DFT results

[HSE06] Zn₂Cd₃Te₅ (space group R3m), +3% axial strain along [11-20] at fixed cross-section: calculated minimum direct band gap = 1.450 eV, E_strain = 5.955 meV atom⁻¹, uniaxial stress σ (positive in tension) = 1.896 GPa; vs experimental value: Zn0.40Cd0.60Te (alloy, F-43m): band gap 1.84 eV (film, 4.5 K, exciton photoluminescence plus binding energy)
[PBEsol+D3(BJ)] Al₃AgAs₂Te₂ (space group P-4m2): calculated minimum direct band gap = 0.812 eV
[PBEsol] MgSrBaTe₃ (space group Cmcm): calculated minimum direct band gap = 1.607 eV
[r2SCANh] ZnMg₃O₄ (space group Pmmm), (001) in-plane biaxial strain of +1.2%: calculated minimum direct band gap = 5.127 eV
[GW (G0W0@r2SCAN)] SnNa₂K₂O₄ (space group C2/m): calculated minimum direct band gap = 2.807 eV
[GLLB-SC] PbCdSe2 (space group R3m), on the lattice of PbHgSe2: calculated minimum direct band gap = 2.169 eV
[SCAN] TiNa₂F₆ (space group P-31m): calculated minimum direct band gap = 5.561 eV
[DD-PBE0] AlGaSe2 (space group Cm), on the lattice of AlGaTe2: calculated minimum direct band gap = 2.081 eV
[rev-vdW-DF2] SnO2 (space group I-4): calculated minimum direct band gap = 2.226 eV; vs experimental value: SnO2 (rutile, P42/mnm): band gap 3.7 eV (0 K)
[HSE06] Al₂GaBN₄ (space group P3m1): calculated minimum direct band gap = 4.888 eV
[r²SCAN] AlGaIn₂N₄ (space group P3m1): calculated minimum direct band gap = 0.836 eV
[TASK] 2H delafossite AlCuO₂: calculated minimum direct band gap = 3.317 eV